With HSEsol, we obtain for SrAlSiH(11-20) surface (space group No. 156) (film thickness 4.2 Å) a calculated energy band gap of 0.99 eV. Experiment gives bulk SrAlSiH (P3m1) a band gap of 0.63 eV (powder, optical absorption).
Calculations on a neutral C-on-Ge antisite (C_Ge) (site 5 of 6) in Sn2Si5CGe6 (space group No. 1) (28-atom simulation cell) with DFT (PBEsol) yield a calculated energy gap between occupied and unoccupied states of 0.000 eV.
Calculations on KN2O2SF5 (space group No. 11) with DD-RSH-CAM yield a calculated largest energy gap near the Fermi level of 9.103 eV and a calculated energy gap between occupied and unoccupied states of 9.103 eV.
With HSE06 hybrid DFT, we obtain for Au5BiS4 (gold bismuth sulfide) (space group No. 2) a calculated energy band gap of 0.64 eV.
Calculations on Hf6C5O(010) surface (space group No. 12) (film thickness 9.8 Å) with r2SCAN meta-GGA yield a calculated energy band gap of 0.00 eV.
With r2SCAN meta-GGA, we obtain for Fe5Sb4 (iron antimonide) (space group No. 87) a density of electronic states g(E) within roughly 0.4 eV on either side of the Fermi level of 0.605 states/eV per atom, a spin polarization around the Fermi energy of -26.08 % and a largest local magnetic moment (spin contribution) of 2.666 μ_B.
With HSE06 hybrid DFT, we obtain for a (001)-oriented surface of Ni-Cu compound NiCu (space group No. 141) (film thickness 15.7 Å) a calculated energy band gap of 0.00 eV.
Calculations on the Fe-Co compound Fe13Co3 (space group No. 123) with PET-OMat-S (machine-learned potential) yield a C44 of 110.2 GPa, a Poisson's ratio (Voigt–Reuss–Hill average) of 0.261, a longitudinal acoustic velocity (polycrystalline average) of 5.792 km s⁻¹, a polycrystalline transverse sound velocity of 3.293 km s⁻¹ and a Debye temperature from elastic constants of 482.9 K.
With r2SCAN meta-GGA, we obtain for the neutral O vacancy (V_O) (next to 1 Ta) in FeTa2O6 (iron tantalum oxide) (space group No. 12) (36-atom simulation cell) (remark: doubtful) a M_tot per cell of 14 μ_B and a largest local magnetic moment (spin contribution) of 3.620 μ_B.
With DFT-LDA, we obtain for an atomically thin sheet of ordered Zr0.25Ti0.75Te2 (space group No. 166) (2 ML) (remark: doubtful) a density of electronic states g(E) within roughly 0.2 eV on either side of the Fermi level of 0.326 states/eV per atom.
Calculations on a (10-10)-oriented surface of Mn-Ni-Zn compound MnNi3Zn2 (space group No. 164) (film thickness 3.5 Å) with HSE12 (remark: doubtful: it includes the strain energy of another functional's geometry) yield a specific surface energy of 1.81 J m-2.
With r2SCAN meta-GGA, we obtain for a substitutional Fe impurity at the vanadium site (Fe_V) in Zr2VCN2 (space group No. 156) (1 out of 4) a density of electronic states g(E) within roughly 0.4 eV on either side of the Fermi level of 0.271 states/eV per atom, a spin polarization around the Fermi energy of 1.41 %, a M_tot per cell of 3.612 μ_B and a largest local magnetic moment (spin contribution) of 2.465 μ_B.
Calculations on an atomically thin sheet of epsilon-InSe (space group No. 187) (3 ML) with rev-vdW-DF2 yield an IP of 5.67 eV.
With r2SCAN meta-GGA, we obtain for the neutral Hg vacancy (V_Hg) in HgRhF6 (mercury rhodium fluoride) (space group No. 148) (32-atom cell, μ_i = μ_i(pure element)) a formation enthalpy of 3.06 eV.
Calculations on a (11-20)-cut slab of Ti-Ag-In compound TiAgIn (about 9 Å thick, with gold in place of the outermost silver) with DFT (PBEsol) yield a density of electronic states g(E) within roughly 0.2 eV on either side of the Fermi level of 0.973 states/eV per atom.
Calculations on the neutral Al vacancy (V_Al) (6-fold site) in Al2S3 (aluminum sulfide) (space group No. 12) (Al-rich environment, 60 atoms per supercell) with r2SCAN+rVV10 yield a formation enthalpy of 6.43 eV.